Calculated properties

Measurements on K2Cd(CN)4 (Fd-3m) find a = 12.84 Å (spinel). We ran r2SCANh on cyanospinel K$_{2}$Cd(CN)$_{4}$ and found that its lattice constant a is 12.864 Å. Experimentally, HfB2 (P6/mmm) has a formation enthalpy of -80 kcal/mol, or -1.16 eV/atom (298 K). We ran PET-MAD (a learned potential that was trained on r2SCAN), at its own relaxed structure and not DFT's on AlB2-type HfB$_{2}$ (space group P6/mmm, no. 191) and found that its formation energy is -1.1 eV/atom. Experimentally, VN (Fm-3m) has a C44 of 133 GPa (film, line-focus acoustic microscopy). When rock-salt VN is calculated with revTPSS, the elastic constant C33 is 588 GPa, the elastic constant C44 is 119 GPa and the elastic constant C66 is 119 GPa. Measurements on Cs2ZnGe3Se8 (P212121) find a band gap of 2.31 eV (orthorhombic). We ran r2SCANh on Cs$_{2}$ZnGe$_{3}$Se$_{8}$ (space group P2$_{1}$2$_{1}$2$_{1}$, no. 19) (geometry from r2SCAN plus rVV10 nonlocal correlation) and found that its computed least direct gap is 2.31 eV. Measurements on ZrNi (Cmcm) find a formation enthalpy of -101 kJ/mol, or -0.5234 eV/atom (298 K, direct synthesis calorimetry). When B33 ZrNi (space group Cmcm, no. 63) is calculated with PBEsol, the formation energy is -0.5 eV/atom. Measurements on GeS2 (P21/c) find a volume of 25.78 Å³/atom (diffraction). When β-GeS$_{2}$ is calculated with PBE (remark: it relaxed far from the starting structure), the volume is 32 Å³/atom. We ran vdW-DF2 on Ce3Al (space group P63/mmc) and found that its net magnetic moment is 0.8 μB/atom. Measurements on Na2Ta4O11 (R-3c) find a volume of 11.92 Å³/atom (293 K, diffraction). We ran MS2 on Na2Ta4O11 (space group R-3c) and found that its volume is 12 Å³/atom. Experiment gives IrSb3 (Im-3) a formation enthalpy of -182 kJ/mol (powder, high-temperature direct synthesis calorimetry). When IrSb3 (space group Im-3) is calculated with vdW-DF2, the formation energy is -0.2 eV/atom. Experimentally, YSb (Fm-3m) has a volume of 29.28 Å³/atom (diffraction). We ran RPBE on NaCl-type YSb and found that its volume is 31 Å³/atom. As measured, CoBr2 (P-3m1) has a bulk modulus of 24.9 GPa. When CdI2-type CoBr$_{2}$ is calculated with r2SCAN+D3 (remark: D3 may have made this false), the bulk modulus is 25 GPa. When LiBa$_{4}$Ga$_{5}$Se$_{12}$ (space group P$\bar{4}$2$_{1}$c, no. 114) is calculated with HSE06+D3, the computed band gap is 3.0 eV. When EuIrGe$_{3}$ (space group I4mm, no. 107) is calculated with r2SCAN0, the volume is 20 Å³/atom. Measurements on SbSI (Pnma) find an optical gap of 1.95 eV (paraelectric, 300 K, optical absorption edge). We ran HSE06 on paraelectric SbSI and found that its computed band gap is 2.4 eV. In experiments on EuS (Fm-3m), the zone-centre LO phonon is 266 cm⁻¹ (300 K). We ran r2SCAN+D3 on rock-salt EuS (remark: the same as without the splitting, since it is a metal in r²SCAN+D3) and found that its highest phonon at Γ with LO-TO splitting is 205 cm⁻¹. Experimentally, CuAl2O4 (Fd-3m) has a volume of 9.40 Å³/atom (diffraction). We ran BLYP on CuAl$_{2}$O$_{4}$ (space group Fd$\bar{3}$m, no. 227) and found that its volume is 10 Å³/atom. When K$_{3}$Ta$_{2}$AsSe$_{11}$ (space group Cc, no. 9) is calculated with PBE, the lattice constant a is 15.245 Å, the lattice constant b is 13.484 Å, the lattice constant c is 10.089 Å and the cell angle β is 99.17 degrees. In the lab, RbAg2SbS4 (P3221) shows a = 6.63, c = 16.7 Å (crystal structure determination). When RbAg$_{2}$SbS$_{4}$ (space group P3$_{2}$21, no. 154) is calculated with rVV10, the lattice constant a is 6.706 Å and the lattice constant c is 16.791 Å. We ran rVV10 on PdSe (space group P4$_{2}$/mbc, no. 135) and found that its formation energy is -0.3 eV/atom. Measurements on CaZrO3 (Pnma) find a volume of 12.87 Å³/atom (diffraction). We ran r2SCAN0 on orthorhombic CaZrO$_{3}$ and found that its volume is 13 Å³/atom. In the lab, Ti3GeC2 (P63/mmc) shows a = 3.07, c = 17.76 Å. We ran revTPSS on Ti3GeC2 (space group P63/mmc) and found that its lattice constant a is 3.078 Å and its lattice constant c is 17.742 Å. Measurements on PbCl2 (Pnma) find a formation enthalpy of -359.1 kJ/mol (C23, 298 K). We ran revTPSS on cotunnite (PbCl$_{2}$) and found that its formation energy is -1.2 eV/atom. When goslarite (ZnSO$_{4}$·7H$_{2}$O) is calculated with B3LYP, the lattice constant a is 6.829 Å, the lattice constant b is 12.048 Å and the lattice constant c is 12.261 Å. As measured, Li2SiO3 (Cmc21) has a formation enthalpy of -1648.1 kJ/mol (298 K). We ran RPBE on Li2SiO3 (space group Cmc21) and found that its formation energy is -2.4 eV/atom.